HISS gives FeCo₂Pt₅ (Cmmm) a magnetic moment of 1.2 μB/atom. r2SCAN meta-GGA gives palmierite-type strontium orthovanadate (uniaxially strained by +0.75% along [1-100]) a lattice constant a of 5.647 Å, a lattice constant c of 20.13 Å, a density of 4.437 g/cm³, a mean distance to the nearest neighbour of 1.888 Å, a shortest distance from O to its first shell of neighbours of 1.697 Å and a longest distance from O to its first shell of neighbours of 1.720 Å. In experiments on unstrained Sr3V2O8 (R-3m), a = 5.619, c = 20.105 Å (powder, 295 K, combined X-ray and neutron Rietveld refinement). PBEsol+SOC gives CeFe₃B₂ (P6/mmm) a density of states within about 0.2 eV of the Fermi level of 1.046 states/eV per atom, a largest spin moment on one atom of 0.233 μB and a largest orbital moment on one atom, in size of 0.030 μB. r2SCAN meta-GGA predicts that Ti₂Co₂Cu₂GaAl (P-4m2) has a density of states within about 0.2 eV of the Fermi level of 0.867 states/eV per atom. WC predicts that La3Hg3Sb4 (I-43d) has a density of states within about 0.4 eV of the Fermi level of 0.546 states/eV per atom. HISS+SOC predicts that B2 RuAl (Pm-3m) (-0.8% biaxial strain in the (110) plane) has a density of states within about 0.2 eV of the Fermi level of 0.557 states/eV per atom, a mean Fermi velocity of 6.974 10⁵ m/s, an energy relative to the unstrained cell of 2.332 meV/atom and a mean in-plane stress, positive in tension of -3.719 GPa. DFT-LDA gives hexagonal potassium bismuthide (P6₃/mmc) (remark: without LO-TO splitting) a highest zone-center phonon of 135 cm-1. HSE06 hybrid DFT predicts that Mg₂Sn₂STe₃ (P4mm) (remark: doubtful) has an extinction coefficient at 589 nm of 1.561. DFT (PBEsol) predicts that Sr₂CrSbO₆ (C2/m) (collinear up-up-down state) has a magnetic moment of 0.1 μB/atom. AM05 gives HfTiN₂ (Pmmn) a density of states within about 0.2 eV of the Fermi level of 0.355 states/eV per atom. HISS+SOC predicts that La2ZrO2 (I4/mmm) has a density of states within about 0.2 eV of the Fermi level of 0.587 states/eV per atom. r2SCAN meta-GGA gives CrZn (P4/nmm) (in the unit cell of CrAl) a mean distance to the nearest neighbour of 2.461 Å and a mean distance from the Zn site to its 14 nearest neighbours of 2.767 Å. DFT (PBEsol) gives ScHf₂VC₄ (P2/m) a formation energy of -0.7 eV/atom. DFT (PBEsol) gives ScBiFe₂O₆ (R3) (antiferromagnetic order between adjacent (0001) planes) a largest spin moment on one atom of 3.419 μB and an energy relative to the ferromagnetic start of -191.2 meV per Fe atom. MACE-MPA-0 (machine-learned potential) predicts that La₂HfN₂S₂ (I4/mmm) has a shear modulus (Hill average) of 55.00 GPa, a Young's modulus (Hill average) of 139.1 GPa, an elastic constant C11 of 226.9 GPa, an elastic constant C12 of 79.71 GPa, an elastic constant C13 of 50.82 GPa and an elastic constant C33 of 122.1 GPa. r2SCAN meta-GGA gives ditantalum silicide (I4/mcm) (uniaxially strained by -0.8% along [100]) a theoretical band gap of 0.0 eV. Experiment gives unstrained Ta2Si (I4/mcm) a band gap of 0 eV (metallic, no gap). r²SCAN+D3(BJ) predicts that lutetium(III) iodide (P6₃/m) (remark: doubtful: the differences between the cells may be largely numerical noise or rounding) has an electron effective mass of 0.78 m_e. MS0 gives Fe₃Pb₂ (R-3m) a theoretical band gap of 0.0 eV. DFT (PBEsol) predicts that Ti₃C (Cmcm) has a volume of 13 Å³/atom. r2SCAN meta-GGA predicts that Mn₇Ru (I4/mmm) (in the unit cell of V₇Ru) has a magnetic moment of 3.2 μB/atom. optPBE-vdW gives Cu₃Al₅ (C2/m) a volume of 15 Å³/atom. DFT (PBEsol) predicts that holmium polonide (I4/mmm) (+3% (001) biaxial strain) has a volume of 34 Å³/atom. In the lab, unstrained HoPo (Fm-3m) shows a volume of 29.79 Å³/atom (diffraction). r2SCAN meta-GGA predicts that AuNi₂InSn₄ (P-3m1) has a lattice constant a of 4.238 Å, a lattice constant c of 10.63 Å, a density of 9.075 g/cm³, a mean distance to the nearest neighbour of 2.642 Å, a shortest distance from In to its first shell of neighbours of 2.665 Å and a longest distance from In to its first shell of neighbours of 2.665 Å. HSE06 hybrid DFT gives KCuSe (P4/nmm) a theoretical band gap of 1.5 eV. DFT (PBEsol) gives Li4Sn2S5O (Cm) a hole mass (harmonic mean over directions) of 1.064 m_e, a shear modulus (Hill average) of 14.22 GPa, a Young's modulus (Hill average) of 37.91 GPa, a Poisson's ratio (Hill average) of 0.333 and a longitudinal speed of sound in a polycrystal of 4.262 km/s. AM05 predicts that V₄TiC₅ (R-3m) (at 6 GPa) has a density of states within about 0.2 eV of the Fermi level of 0.409 states/eV per atom. M06-HF gives KAg2SbCl6 (R3) a theoretical band gap of 8.9 eV. r2SCAN meta-GGA gives Cs₂KRhCl₆ (Fm-3m) an onset of strong absorption (10 per μm) of 3.633 eV, a reflectance at 589 nm of 10.17 %, a refractive index at 589 nm of 1.936, an extinction coefficient at 589 nm of 0.001, a refractive index at 193 nm of 1.627 and an extinction coefficient at 193 nm of 0.045. DFT (PBEsol) predicts that ZrIr₃Ge₄ (Pm) has a density of states within about 0.2 eV of the Fermi level of 0.427 states/eV per atom. HSE06 hybrid DFT predicts that AgAlTiSe₄ (I-4) has an onset of strong absorption (10 per μm) of 2.685 eV, a reflectance at 589 nm of 23.57 %, a refractive index at 589 nm of 2.887, an extinction coefficient at 589 nm of 0.000, a refractive index at 193 nm of 2.242 and an extinction coefficient at 193 nm of 1.203. DFT (PBEsol) predicts that MgBeZn₂Se₄ (C2) has a volume of 22 Å³/atom. SCAN+rVV10 predicts that Pt₂CoAl₃ (P4/mmm) has a formation energy of -1.0 eV/atom.